crystal & symmetry & case & lab value & method & remark & volume [Å³/atom] \\
\hline
NbV5 & Cmmm & -0.5% biaxial strain in the (001) plane & - & r2SCAN meta-GGA & - & 14.0 \\
Ta₂NiAs & P2₁/m & - & - & r2SCAN meta-GGA & - & 15.2 \\
L12 TaCo3 & Pm-3m & +1.5% uniaxial strain along [111] & unstrained TaCo3 (Pm-3m): volume 12.36 Å³/atom (diffraction) & PET-OMAD-S (machine-learned potential) & - & 11.7 \\
C₆H₇N₃OS & P2₁/c & external pressure of 2 GPa & C6H7N3OS (P21/c) at ambient pressure: volume 9.96 Å³/atom (294 K, diffraction) & HSE06+D3 & - & 9.3 \\
VMnFeGa & F4̄3m & +1.2% strain applied along the [111] axis & - & r2SCAN meta-GGA & doubtful & 13.4 \\
Hf₂WCo₃AlGe₂ & Pm & - & - & GGA-PBEsol & - & 14.2 \\
WHfS₄ & Cmm2 & - & - & rev-vdW-DF2 & - & 19.9 \\
LiZrPdAl & P-43m & - & - & rMS-RPBEl & - & 16.2 \\